First-principles data

Calculations on MgZn4Te5 (I-4m2) with N12-SX yield a calculated Eg (direct) of 2.364 eV.
With HSE06, we obtain for Sr2ZrPbO6 (Pm, #6) a formation enthalpy of -2.47 eV/atom.
With PBEsol, we obtain for Ba3Ta2O8 (R-3m) (remark: doubtful) a mh* (harmonic average over directions) of 7.617 m0.
Calculations on Ba2AgAu4Bi3 (P-4m2, #115) with r2SCAN yield a calculated density of 10.71 g/cm³, an average nearest-neighbor distance ⟨dNN⟩ of 3.005 Å, an a of 4.978 Å, a c of 11.25 Å and an average Bi-site bond length (first coordination sphere) of 2.862 Å.
Calculations on KZnP (P63/mmc, #194) with SCAN yield a volume of 23.9 Å^3/atom. Measurements on it find a volume of 24.48 Å³/atom (diffraction).
Calculations on CoNi2 (Fmmm) with LDA yield a net magnetic moment μ of 0.93 μ_B/atom.
Calculations on Ta4TiN5 (P-6m2) with SevenNet-l3i5 (machine-learned potential) (remark: without LO-TO splitting) yield a highest-frequency Γ mode without LO–TO splitting of 659 1/cm.
Calculations on potassium chloropalladite (P4/mmm, #123) with r2SCAN yield a bulk modulus B of 15 GPa.
Calculations on ordered GaAs0.75Sb0.25 (Amm2, #38) with r2SCAN yield a lowest zone-center optical phonon frequency (negative if imaginary) of 47.88 1/cm, a directionally averaged lattice thermal conductivity κL at 300 K of 25.30 W/(m·K) and a κl,avg (300 K, no isotope scattering) of 25.83 W/(m·K).
With SevenNet-l3i5 (machine-learned potential), we obtain for Co2NbSi2 (I4/mmm, #139) (+0.8% biaxial strain in the (100) plane) (remark: without LO-TO splitting) a highest-frequency Γ mode without LO–TO splitting of 560 1/cm.
With PBEsol+DMFT, we obtain for HfRu2In (Fm-3m) a largest paramagnetic-state d-shell local moment at long times of 0.128 μB, a maximum equal-time d-shell moment of 1.456 μB and a QP mass enhancement of 1.147.
With HISS, we obtain for β-cobalt(II) pyroarsenate (C2/m, #12) (remark: doubtful) a mh* (harmonic average over directions) of 3.847 m0.
Calculations on Sb4O2S2TeSe (Cm, #8) (+2% uniaxial strain along [010]) with r2SCAN+D3(BJ) yield a volume of 24.2 Å^3/atom.
Calculations on LaScS2 (P4/mmm) (on the lattice of LaYS2) with PBEsol yield an in-plane ρ0 × λ (⊥ c) of 10.89 10⁻¹⁶ Ω m² and a c-axis resistivity–mean free path product of 10.50 10⁻¹⁶ Ω m².
Calculations on LaCuZn2Al (Imm2, #44) with PBEsol yield a formation enthalpy of -0.33 eV/atom.
Calculations on WMn2Pt (P4/mmm, #123) (+1.6% uniaxial strain along [110]) with PBEsol yield a volume of 13.0 Å^3/atom.